Computed values

Sr4Sn2Sb3P (space group Cm) | DFT (r2SCAN) | volume 33.4 Å³/atom
Hg3ZnTe4 (space group R3m) | PET-OMAD-S+D3(BJ) (machine-learned potential) | volume 31.7 Å³/atom
HfTiZr8In2 (space group C2/m) | PET-OMat-S (machine-learned potential) | volume 22.3 Å³/atom
CdSiO3 (space group R-3) | hybrid DFT (HSE06) | volume 10.4 Å³/atom [lab value: CdSiO3 (P21/c): volume 12.62 Å³/atom (293 K, diffraction)]
HfTiNi2Si2 (space group Cm) | SevenNet-l3i5 (machine-learned potential) | volume 15.2 Å³/atom
Pt2Ni5 (space group I4/mmm) | DFT (PBEsol) | volume 11.9 Å³/atom
In5GaSb6 (space group C2) | DFT (PBEsol) | volume 33.6 Å³/atom
SrCd2As2 (space group P-3m1) | DFT (PBEsol) | volume 25.1 Å³/atom
TaCo3 (space group I4/mmm) | PET-OMat-S (machine-learned potential) | volume 12.2 Å³/atom [lab value: TaCo3 (Pm-3m): volume 12.36 Å³/atom (diffraction)]
SrLa5In4 (space group P4/mmm) | DFT (r2SCAN) | volume 34.5 Å³/atom
KLiNb2O6 (space group R3) | DFT (PBEsol) | volume 15.0 Å³/atom
CdHgZn6Te8 (space group Cm) | DFT (PBEsol) | volume 29.5 Å³/atom
InAl2Ga3Se5S (space group Cm) | rev-vdW-DF2 | volume 25.2 Å³/atom
ZrPtCuAl (space group F-43m) | DFT (r2SCAN) | volume 15.9 Å³/atom
Y4CN (space group Imma) | MACE-MPA-0 (machine-learned potential) | volume 21.6 Å³/atom
Nb2CSe2 (space group P-3m1) | rVV10 | volume 17.9 Å³/atom
Sc4GaN5 (space group Immm) | DFT (PBEsol) | volume 10.9 Å³/atom
Al2SeS2 (space group Cc) | PET-MAD-S 1.6 (machine-learned potential) | volume 23.1 Å³/atom
SrMg6In2 (space group P4/mmm) | WC | volume 25.3 Å³/atom
vacancy-ordered double perovskite Rb2SnBr6 (space group Fm-3m) | PET-OMat-S+D3(BJ) (machine-learned potential) | volume 34.1 Å³/atom
K2CeAg2S4 (space group C2/m) | DFT (PBEsol) | volume 23.6 Å³/atom
Pd8AuIn2 (space group C2/m) | PET-MAD-S 1.6 (machine-learned potential) | volume 16.0 Å³/atom
Hf3TaSiC (space group Aem2) | MS-PBEl | volume 15.8 Å³/atom
Ag2Al2TeSe3 (space group Fmm2) | hybrid DFT (HSE06) | volume 26.1 Å³/atom
CaIr2SiGe (space group P4/nmm) | MACE-MPA-0 (machine-learned potential) | volume 17.6 Å³/atom
CdSnO2 (space group P21/m) | PET-OMAD-S (machine-learned potential) | volume 16.1 Å³/atom
CaNiPd3Ga6 (space group P-6m2) | DFT (PBEsol) | volume 16.1 Å³/atom
Ta3W2Mo (space group Cmmm) | DFT (PBEsol) | volume 16.4 Å³/atom
Hf3Zr3Ga2O2 (space group Cm) | DFT (r2SCAN) | volume 16.6 Å³/atom
IrNi5Zn4 (space group P4/mmm) | DFT (r2SCAN) | volume 11.7 Å³/atom
SrScIn (space group P4/nmm) | r2SCAN+SOC | volume 32.3 Å³/atom
MnCo4Ni4 (space group I4/mmm) | DFT (r2SCAN) | volume 11.0 Å³/atom